DFT results

DFT (PBE) run on Ba2 O6 Sn1 Ti1 (space group P4/mmm), biaxial ε∥ = -3%, (110) plane finished: strain energy = 27.27 meV/atom, mean in-plane stress (negative in compression) = -11.01 GPa
DFT (PBEsol) run on NiAs-type BiPt (space group P63/mmc) finished: cell volume per atom = 22.6 A^3/atom; vs experiment: volume = 22.13 Å³/atom (diffraction)
MACE-MPA-0 (machine-learned potential) run on Ni2AgCuAl2 (space group Amm2) finished: min. optical phonon freq. at Γ (imag. as negative) = -45.84 cm⁻¹
DFT-LDA run on Mo3 Se1 Sn1 Te7 (space group P3m1) finished: electronic density of states near the Fermi level (within about 0.4 eV) = 0.270 states/eV per atom
PBE+D3(BJ) run on In5GaTe2Se4 (space group P3m1) finished: cell volume per atom = 30.3 A^3/atom
rigid-ion Morse (force field) run on Ba2 O6 Ti1 Zr1 (space group Fm-3m), at a pressure of 5 GPa finished: cell volume per atom = 13.3 A^3/atom
PBE+D3(BJ) run on Al1 N1 finished: theoretical band gap Eg = 4.04 eV; vs experiment: band gap = 6.2 eV (adamantine, 300 K)
PET-OMat-S (machine-learned potential) run on 4H-SiC, uniaxial [0001] strain of +0.5% finished: strain energy = 0.418 meV/atom, uniaxial stress (tension positive) = 2.575 GPa
DFT (PBEsol) run on Mg1 N2 Sn1 (space group P3m1) (remark: without LO-TO splitting) finished: ω_max(Γ) = 662 cm⁻¹
GFN1-xTB (tight binding) run on TiO2(B), biaxial ε∥ = +1.6%, (001) plane (remark: doubtful) finished: electron band mass = 2.66 mₑ; vs experiment: unstrained TiO2 (anatase, I41/amd): electron mass = 1 m_e (single crystal)
DFT (PBE) run on Al1 As1 Ga3 Sb3 (space group Amm2) finished: largest Sb–ligand distance in the first coordination shell = 2.711 Å
PET-OMAD-S (machine-learned potential) run on WCrO6 (space group P4cc) finished: highest Γ-point phonon frequency of the simulation cell = 1077 cm⁻¹
HSE06@PBE run on Ge1 O2 Sn1 (space group P4/nmm), +1.6% biaxial strain in (001), no Poisson relaxation finished: theoretical smallest direct gap = 2.607 eV
DFT (PBEsol) run on trigonal Se finished: cell volume per atom = 24.1 A^3/atom; vs experiment: volume = 26.10 Å³/atom (diffraction)
DFT (PBE) run on Mo2 Ta1 W1 (space group P2/m), +2% biaxial strain in (001), no Poisson relaxation finished: mean NN distance = 2.782 Å, minimum first-shell distance around W = 2.785 Å, largest W–ligand distance in the first coordination shell = 2.842 Å
r2SCAN meta-GGA run on O6 Ru1 Sr2 Zr1 (space group I4/m), +3.6% biaxial strain in (001), no Poisson relaxation finished: mean NN distance = 2.172 Å, minimum first-shell distance around O = 1.982 Å, largest O–ligand distance in the first coordination shell = 2.128 Å
PET-OMat-S (machine-learned potential) run on RbSnBr3 (space group Pm-3m) finished: polycrystalline shear modulus in the Voigt-Reuss-Hill approximation = 8.21 GPa, aggregate Young's modulus Y (VRH) = 21.57 GPa, elastic stiffness coefficient c11 = 44.59 GPa, elastic stiffness coefficient c12 = 6.79 GPa, elastic stiffness coefficient c44 = 4.33 GPa, ν (Hill average) = 0.315
BLYP run on O4 Ru1 V1 (space group Cmmm) finished: min. optical phonon freq. at Γ (imag. as negative) = -302.3 cm⁻¹
AM05 run on F3 Y1 (space group Pnma) finished: theoretical smallest direct gap = 7.598 eV
PBE0@PBE run on Hf1 N4 Si2 (space group Cc), uniaxial [100] strain of -3.6% finished: theoretical smallest direct gap = 3.971 eV
DFT (PBE) run on Al2 La1 O6 Y1 (space group R32), biaxial ε∥ = -0.8%, (0001) plane finished: theoretical band gap Eg = 4.54 eV
r2SCAN meta-GGA run on BaCaZrTiO6 (space group F-43m) (remark: doubtful) finished: directionally averaged hole effective mass (harmonic mean) = 1.254 mₑ
DFT (PBE) run on Ge2 Hf1 O8 Zr1 (space group I-4) finished: theoretical smallest direct gap = 4.069 eV
r2SCAN meta-GGA run on C8 Hf6 Nb1 Ta1 (space group C2/m) finished: electronic density of states near the Fermi level (within about 0.4 eV) = 0.201 states/eV per atom